First-principles data

Task: estimate the LDA result for cubic MgAuIn (space group F-43m).
Answer: bulk modulus B0 81 GPa

Q: What does PBEsol give for Ti2WNi (space group Fm-3m)?
A: The bulk modulus B0 is 190 GPa.

Q: What does PBEsol give for cubic PtCuAl2 (space group Fm-3m)?
A: The bulk modulus B0 is 170 GPa.

Q: What does PBEsol give for tetragonal Ag2CuSbS4 (space group I-42m)?
A: The bulk modulus B0 is 68 GPa.

Q: What does PET-OMAD-S (machine-learned potential) give for orthorhombic GaAl2SbAs2 (space group Imm2)?
A: The bulk modulus B0 is 60 GPa.

Q: What does GFN1-xTB (tight binding) give for rhombohedral Ga3AlBAs5 (space group R3m)?
A: The bulk modulus B0 is 71 GPa.

Q: What does PET-OMAD-S (machine-learned potential) give for cubic barium disilicide?
A: The bulk modulus B0 is 51 GPa.
Measurements on BaSi2 (Pnma) find a bulk modulus of 27.94 GPa (powder, high-pressure X-ray diffraction).

Q: What does r²SCAN give for tetragonal Pd2AuIn (space group P4/mmm)?
A: The bulk modulus B0 is 154 GPa.